Simulation summary

Compound	Space group	Case	measured	Theory	Remark	Mean atomic volume [Å3/atom]
V3Mo2Ru	P4/mmm	-	-	MS0	-	14.0
Cd3STe2	Imm2	-3% biaxial strain in the (001) plane	-	AM05	-	30.1
3C-SiC	F-43m	biaxial ε∥ = +1.5%, (110) plane	unstrained SiC (F-43m): volume = 10.35 Å³/atom (diffraction)	Tersoff (force field)	-	10.0
Au2Al	C2/m	-	-	DFT-HSE06	-	16.9
La2TiInO6	R-3	-	-	DFT-PBEsol	-	13.0
Mg2TiAl	P4/mmm	-	-	MACE-MPA-0 (machine-learned potential)	-	18.5
Cd2Zn3SSe4	R3m	-	-	MACE-MPA-0 (machine-learned potential)	-	25.5
TaNbGa2	Pm	-	-	DFT-PBEsol	-	16.1
Y3In	P4/mmm	-	-	MS2	-	29.8
YScIn2N4	P2/m	-	-	DFT-r2SCAN	-	12.9
BeSe	P-3m1	-	-	PET-MAD-S 1.6+D3(BJ) (machine-learned potential)	-	18.1
MgInAlSe4	I-4	-	-	DFT-r2SCAN	-	27.5
Mg4HgS2Se3	R3m	-	-	PET-OMAD-S (machine-learned potential)	-	25.2
CaMgYZn	P4mm	-	-	PET-OMat-S (machine-learned potential)	doubtful: it relaxed to a cell whose proportions differ from the given one's by over 8%	26.5
Lu3ScTi2Co6	Cm	-	-	MACE-MPA-0 (machine-learned potential)	-	15.6
Cd3In3P3Se2S	Cm	1.5 GPa	-	SevenNet-l3i5 (machine-learned potential)	-	26.9
Ca5MgS6	C2/m	-	-	r2SCAN+D3(BJ)-ATM	-	21.9
Mo3Cu	Immm	-	-	DFT-r2SCAN	-	14.8
Cd2Hg2SSeTe2	Amm2	-	-	DFT-PBEsol	-	30.4
Cd3HgS2Te2	P3m1	-	-	B1WC	-	29.2
Sc6TaSbO2	Fm-3m	-	-	DFT-r2SCAN	-	17.4
TaB	Cmcm	-	volume = 11.21 Å³/atom (diffraction)	PET-OMAD-S (machine-learned potential)	-	11.1
Mn3Pb	P63/mmc	-	-	DFT-PBEsol	-	14.0
ZrOTe	P4/nmm	-	-	rev-vdW-DF2	-	20.2
Cd4Zn2SeS3Te2	C2	-	-	DFT-PBEsol	-	26.1
GaAl3SbAs3	Pmm2	-	-	DFT-PBEsol	-	24.2
YCuOSe	P4/nmm	2.5 GPa	-	DFT-r2SCAN	-	15.9
NaLa2TaO6	P21/c	-	-	DFT-r2SCAN	-	13.9
BaCdB2O5	C2	-	-	SCAN+rVV10	-	13.5
NaF	I4/mmm	-	NaF (Fm-3m): volume = 12.49 Å³/atom (341 K, diffraction)	r2SCAN+rVV10	doubtful: two programs disagree under rVV10	15.8
keutschite (AgCu2AsS4)	-	-	-	PET-OMAD-S (machine-learned potential)	-	19.0
TiSn3SSe7	P3m1	-	-	vdW-DF2	-	28.2